When K2RuTaO6 (Cmmm) is calculated with r2SCAN, the bulk elastic modulus is 195 GPa.
When Ir (Fm-3m) is measured, the bulk modulus is 339 GPa (fcc, high-pressure powder XRD). When fcc iridium is calculated with r2SCAN, the bulk elastic modulus is 380 GPa.
When Ni₂Fe₄Y₉ (#2) is calculated with r2SCAN, the bulk elastic modulus is 55 GPa.
When Mg4Ti3VN8 (P63/mmc) is calculated with r2SCAN, the bulk elastic modulus is 220 GPa.
We ran r²SCAN+U on VMnSiO₄ (#62) and found that its bulk elastic modulus is 135 GPa.
When MnGeTe₃ (#148) is calculated with r2SCAN, the bulk elastic modulus is 23 GPa.
When Ni₉WTa₂ (#139) is calculated with r2SCAN, the bulk elastic modulus is 253 GPa.
We ran r2SCAN on Co₃Y₄LiC₄ (#69) and found that its bulk elastic modulus is 114 GPa.
When Al₆Fe₃MoSi₂ (#21) is calculated with r2SCAN, the bulk elastic modulus is 140 GPa.
When CuPt-ordered In2SbAs (R3m) is calculated with r²SCAN+rVV10, the bulk elastic modulus is 52 GPa.
When pyrite platinum diphosphide is calculated with r²SCAN+rVV10, the bulk elastic modulus is 197 GPa.
When Cr₃SiTe₃ (#166) is calculated with r2SCAN, the bulk elastic modulus is 47 GPa.